hcp Er by optB86b-vdW → C33 95.0 GPa, C44 29.5 GPa, C66 29.9 GPa [measured: C33 = 84.7 GPa (single crystal), C44 = 28.1 GPa (hcp, single crystal, 298 K, adiabatic)]
AlSb by PBE+D3 → E_form -0.08 eV atom⁻¹ [measured: formation enthalpy = -12.034 kcal/mol (298 K)]
CoBr2 [P-3m1, No. 164], on the r2SCAN+U+rVV10 structure by G0W0@r²SCAN → calculated VBM–CBM gap 2.91 eV [measured: CoBr2 (P-3m1): band gap = 3.0 eV (film, 1 layer, scanning tunnelling spectroscopy)]
perovskite GdScO3 by optB88-vdW (remark: in its own antiferromagnetic order) → magnetic moment 0.00 μB per atom